Computed values

When Sr4Bi3 in I-43d is calculated with PBEsol, the volume is 36.1 Å³/atom. In the lab, Sr4Bi3 (I-43d) shows a volume of 36.81 Å³/atom (diffraction).
When rhombohedral titanium tantalum carbide (Ti₃TaC₂) in R3̄m is calculated with r²SCAN, the volume is 13.4 Å³/atom.
When cubic sodium gold telluride (NaAuTe) in F4̄3m (no spin) is calculated with r²SCAN+rVV10, the volume is 24.4 Å³/atom. Measurements on NaAuTe (P63/mmc) find a volume of 25.54 Å³/atom (diffraction).
When Ga2Te3 in Cc is calculated with r²SCAN+rVV10, the volume is 31.3 Å³/atom.
We ran r²SCANh on triclinic PbTi₇(CO₃)₁₆ in P1̄ and found that its volume is 11.6 Å³/atom.
When orthorhombic mercury cadmium selenide (Hg₃CdSe₄) in Pmn2₁ is calculated with HSE06+D3, the volume is 28.1 Å³/atom.
When monoclinic intermetallic Fe₃Ir₂ in C2/m is calculated with r²SCAN, the volume is 13.0 Å³/atom.
We ran r²SCAN on AuCu3-type NpPd₃ and found that its volume is 17.6 Å³/atom. Measurements on NpPd3 (Pm-3m) find a volume of 17.17 Å³/atom (diffraction).
We ran r²SCAN on trigonal cobalt zinc germanide (Co₂ZnGe₂) in P3̄m1 and found that its volume is 13.2 Å³/atom.
When triclinic lithium vanadium carbide (LiV₄₀C₁₆) in P1 (no spin) is calculated with r²SCAN, the volume is 10.6 Å³/atom.
When Zr8O3N2 in C2/m is calculated with r²SCAN, the volume is 14.8 Å³/atom.
We ran r²SCAN+rVV10 on monoclinic Sn₃O₄ (tritin tetraoxide) in P2₁/c and found that its volume is 16.1 Å³/atom.
We ran rev-vdW-DF2 on skippenite (Bi₂TeSe₂) in R3̄m and found that its volume is 30.9 Å³/atom. Experimentally, Bi2TeSe2 (R-3m) has a volume of 29.43 Å³/atom (diffraction).
When tetragonal LaVO₄ (lanthanum orthovanadate) in I4₁/a is calculated with HSE06, the volume is 13.4 Å³/atom. Experiment gives LaVO4 (P21/c) a volume of 13.90 Å³/atom (293 K, diffraction).
When rhombohedral Sb₂Se₂S in R3̄m is calculated with r²SCAN+rVV10, the volume is 26.2 Å³/atom.
We ran r²SCAN on tetragonal copper titanium telluride (Cu₄TiTe₄) in I4̄2m and found that its volume is 23.8 Å³/atom.